We ran DFT (PBEsol) on NaCuClI (P3m1) and found that its electron effective mass m* is 0.23 m_0.
We ran r2SCAN meta-GGA on CaSi<sub>2</sub> (#141) and found that its ΔH<sub>f</sub> is -0.4 eV per atom. Experiment gives CaSi2 (R-3m) a formation enthalpy of -113 kJ/mol, or -0.392 eV per atom (give or take 0.017, at 298 K, from vapour pressures by Knudsen effusion).
When a 2D sheet of SnAt<sub>2</sub> (parallel bilayer, At-on-Sn stacking) is calculated with r2SCAN meta-GGA, the ionization potential (IP) is 5.5 eV.
We ran r²SCAN+rVV10 on Pd<sub>2</sub>B (#140) and found that its calculated bandgap energy is 0.0 eV.
When BaHOCl (P63mc) is calculated with r²SCAN50, the calculated bandgap energy is 9.3 eV.
When Rb<sub>2</sub>SrCaP<sub>2</sub> (#115) is calculated with r2SCAN meta-GGA, the electron effective mass m* is 0.29 m_0.
We ran r2SCAN meta-GGA on HfGa2 (P6/mmm) and found that its ρ<sub>calc</sub> is 10.27 g/cm3, its average nearest-neighbor distance is 2.552 Å, its length of lattice vector a is 4.070 Å, its lattice parameter c is 3.583 Å and its mean separation ⟨d⟩ between hafnium and its 14 closest neighbors is 3.045 Å.
When LaSF (P4/nmm) is calculated with r2SCAN meta-GGA, the ΔH<sub>f</sub> is -3.5 eV per atom.
When rock-salt HgS (Fm-3m) is calculated with r²SCAN+SOC, the calculated bandgap energy is 0.0 eV. In the lab, HgS (cinnabar (alpha), P3121) shows a band gap of 2.1 eV (direct).
When ordered Hf<sub>0.5</sub>Ti<sub>0.5</sub>Ag (#11) (m/n superlattice, m = 2, n = 2) is calculated with r2SCAN meta-GGA, the mean separation ⟨d⟩ between titanium and its 12 closest neighbors is 2.961 Å and the mean separation ⟨d⟩ between hafnium and its 12 closest neighbors is 2.978 Å.
We ran SevenNet-0 (machine-learned potential) on YPt<sub>2</sub>Ga<sub>2</sub> (#129) and found that its B<sub>0</sub> is 121 GPa.
When ScInNb<sub>2</sub>O<sub>8</sub> (#4) (m/n superlattice, m = 2, n = 2) is calculated with DFT (PBEsol), the calculated bandgap energy is 2.4 eV.
We ran DFT (PBEsol) on NiPtAu<sub>2</sub>Ag<sub>4</sub> (#7) (m/n superlattice, m = 2, n = 2) and found that its electronic density of states near the Fermi level (within about 0.4 eV) is 0.564 states/eV per atom, its spin polarization near the Fermi level is -16.46 % and its largest atomic spin magnetic moment is 0.307 μB.
We ran SevenNet-l3i5 (machine-learned potential) on Sr2Al2Sn3 (C2/m) and found that its shear modulus (VRH average) is 12.90 GPa, its isotropic Young's modulus in the Voigt–Reuss–Hill (VRH) scheme is 34.53 GPa, its maximum phonon frequency at Γ (simulation cell) is 233.9 cm-1, its polycrystalline Poisson's ratio ν (Hill average) is 0.338, its isotropic aggregate V<sub>P</sub> is 3.271 km s⁻¹ and its speed of sound (shear waves, polycrystal) is 1.616 km s⁻¹.
We ran r2SCAN meta-GGA on Mg2Cd4S4TeSe (Cm) and found that its hole effective mass m<sub>h</sub>* harmonically averaged over directions is 0.369 m_0.
We ran DFT (PBEsol) on RuO2 (P42/mnm) and found that its electronic density of states near the Fermi level (within about 0.4 eV) is 0.686 states/eV per atom, its shear modulus (VRH average) is 97.10 GPa, its isotropic Young's modulus in the Voigt–Reuss–Hill (VRH) scheme is 261.6 GPa, its second-order elastic constant C<sub>11</sub> is 314.4 GPa, its second-order elastic constant C<sub>12</sub> is 270.9 GPa and its second-order elastic constant C<sub>13</sub> is 217.6 GPa.